DFT results

[TM] cubic Ag3SbO4 (P-43n): formation energy = -0.6 eV per atom
[BLYP] YNi2Al3 (P6/mmm): formation energy = -0.7 eV per atom
[DFT (LDA)] triclinic NaAlP2Se3S3 (P1): formation energy = -0.6 eV per atom
[r2SCAN+SOC] hexagonal AuZn3 (P6_3/mmc): formation energy = -0.2 eV per atom [experiment: AuZn3 (Pm-3n): formation enthalpy = -93.8 kJ/mol (298 K)]
[SCAN] tetragonal LuAg2GaS4 (I-4) (remark: doubtful: it includes the strain energy of another functional's geometry): formation energy = -1.0 eV per atom
[N12] rhombohedral ordered AlTe0.5Se0.25S0.25 (R3m) (remark: doubtful: it includes the strain energy of another functional's geometry): formation energy = -0.4 eV per atom
[DFT-PBEsol] tetragonal TiTe3 (P4/mmm): formation energy = 0.0 eV per atom
[DFT (LDA)] tetragonal Ti2Au (I4/mmm): formation energy = -0.4 eV per atom
[r2SCAN+SOC] rhombohedral Sc4Al3N7 (R3m) (remark: doubtful: it includes the strain energy of another functional's geometry): formation energy = -1.8 eV per atom
[DFT-PBEsol] YSc2InN (P4/mmm): formation energy = -1.2 eV per atom
[DFT-r2SCAN] LaAl3 (R-3m): formation energy = -0.4 eV per atom [experiment: LaAl3 (P63/mmc): formation enthalpy = -176 kJ/mol (powder, direct calorimetry)]
[DFT-r2SCAN] Ca2GeS3 (P-3m1): formation energy = -1.6 eV per atom
[BLYP] hexagonal Hf2NSe (P6_3/mmc): formation energy = -1.2 eV per atom
[DFT-r2SCAN] Ca3W2P6 (I4/mmm): formation energy = -0.6 eV per atom
[SevenNet-l3i5 (machine-learned potential)] monoclinic La2YRh3C6 (C2): formation energy = -0.4 eV per atom
[DFT-r2SCAN] tetragonal ordered K0.5Na0.5MgAs (P4mm): formation energy = -0.8 eV per atom
[DFT-PBEsol] tetragonal Nb2Ge (P4/nmm): formation energy = -0.4 eV per atom
[DFT (LDA)] tetragonal Mg3BN3 (P4/mmm): formation energy = -1.1 eV per atom
[BLYP] tetragonal LaNaOS (P4/nmm) (remark: doubtful: it includes the strain energy of another functional's geometry): formation energy = -2.4 eV per atom
[TM] D022 TaAl3: formation energy = -0.3 eV per atom [experiment: formation enthalpy = -95.3 kJ/mol, or -0.247 eV/atom (298 K, Knudsen effusion mass spectrometry)]
[r2SCAN+SOC] hexagonal KHgSb (P6_3/mmc) (remark: doubtful: it includes the strain energy of another functional's geometry): formation energy = -0.5 eV per atom
[DFT-r2SCAN] HfTi2Au2NiAl3 (Amm2): formation energy = -0.6 eV per atom
[DFT-HSE06] tetragonal ZrRuPdSi2 (I-4m2): formation energy = -0.9 eV per atom
[PET-OMAD-S (machine-learned potential)] fluorite-type AuIn2: formation energy = -0.2 eV per atom [experiment: formation enthalpy = -18 kcal/mol (298.15 K)]
[DFT (LDA)] Sn5Ge2Si3 (R3m): formation energy = 0.2 eV per atom
[DFT-r2SCAN] Hf3ZrNi2Ga6 (R3m): formation energy = -0.5 eV per atom
[AM05] tetragonal Ta7Ir (I4/mmm) (remark: doubtful: it includes the strain energy of another functional's geometry): formation energy = -0.2 eV per atom
[optB88-vdW] orthorhombic Pt2PdGe (Fmmm) (remark: doubtful: it includes the strain energy of another functional's geometry): formation energy = -0.3 eV per atom
[DFT-HSE06] monoclinic Ca6SeS5 (C2/m): formation energy = -2.3 eV per atom
[DFT-HSE06] monoclinic Ag2Pd2Ni (P2/m) (remark: doubtful): formation energy = -0.1 eV per atom
[DFT-PBEsol] LaCuO3 (Ama2): formation energy = -2.1 eV per atom
[PBEsol+D3] CdZn4Se3Te2 (R3m) (remark: doubtful: it includes the strain energy of another functional's geometry): formation energy = -0.4 eV per atom